* Zn3NCl2I in Pm: DD-r²SCANH theoretical band gap 3.35 eV
* SnSi7 in P-4m2, +0.5% biaxial strain in the (001) plane: rVV10 theoretical band gap 0.32 eV
* Ni5Mo in Cmmm, under 8 GPa pressure: HSE06 theoretical band gap 0.00 eV
* SnAgNaMgS4 in I-4, +0.8% axial strain in the [001] direction: TASK theoretical band gap 2.61 eV
* Zn4MgTe4Se in I-4: r2SCAN theoretical band gap 1.94 eV
* YRuCu in Imma: HISS theoretical band gap 0.00 eV
* AlGa2In2Sb5 in R3m: HSE12 theoretical band gap 0.55 eV
* ZnCd2CaSe4 in R3m, under 1 GPa pressure: DSH+SOC theoretical band gap 2.23 eV
* Zn4PdHf in P4/mmm: HSE06 theoretical band gap 0.00 eV
* Mg3BN3 in P4/mmm, biaxially strained by +3% in the (001) plane: r2SCAN theoretical band gap 0.36 eV
* A15 Nb3Ge in Pm-3n, -1.5% uniaxial strain along [001]: HISS+SOC theoretical band gap 0.00 eV [measured: unstrained Nb3Ge (Pm-3n): band gap = 0 eV (a metal, no gap)]
* Ga2BP3 in P3m1, -1.2% axial strain in the [0001] direction: HSE06 theoretical band gap 1.65 eV
* In6P3As2Sb in P3m1: PBEsol theoretical band gap 0.00 eV
* Nb3TiCN2 in Immm: HSE03 theoretical band gap 0.00 eV
* HgSnMgPbTe4 in P2/m: vdW-DF3-opt1 theoretical band gap 0.00 eV
* Ag5Ni2 in C2/m: HSE06 theoretical band gap 0.00 eV
* SiSn in Pmma, at 8 GPa: r²SCAN0 theoretical band gap 0.89 eV
* Li3HF2 in P-3m1: HSE06 theoretical band gap 6.42 eV
* Sn2AgTe3 in Immm, +2% axial strain in the [010] direction: HSE06 theoretical band gap 0.00 eV
* TiCu3 in Fm-3m: r²SCAN-L theoretical band gap 0.00 eV
* ZrHgS2 in R-3m: HSE06 theoretical band gap 0.55 eV
* In2ScYN4 in C2/m, (001) plane strained biaxially by +2.4%, remaining dimensions unchanged: HSE06 theoretical band gap 2.48 eV
* PbHg2Sn3S6 in P-31m: HSE06 theoretical band gap 0.00 eV
* VW2C2Si in Amm2: HSEsol+SOC theoretical band gap 0.00 eV
* Al5InN6 in P31m: DD-RSH-CAM theoretical band gap 5.01 eV
* AlWO4 in Cmmm, biaxially strained by -1% in the (001) plane: LDA theoretical band gap 0.00 eV
* AgIn2PSe2 in I-4m2, -1% biaxial strain in the (001) plane: HSE06 theoretical band gap 0.88 eV
* Pt, +2% axial strain in the [001] direction: LDA theoretical band gap 0.00 eV [measured: unstrained Pt (Fm-3m): band gap = 0 eV (a metal, no gap)]
* NaCl-type CdS, +4.5% [001] uniaxial strain, lateral dimensions fixed: vdW-DF-C09 theoretical band gap 0.00 eV [measured: unstrained CdS (P63mc): band gap = 2.4 eV (bulk)]
* CaAgSeCl in R-3m, +1.5% biaxial strain in the (0001) plane: revPBE0 theoretical band gap 3.37 eV
* La4P3Se in I4/mmm, fixed Y4P3Se cell: HSE06 theoretical band gap 0.00 eV
* ordered Ta2Mo0.5W2.5 in P4/mmm: PBEsol theoretical band gap 0.00 eV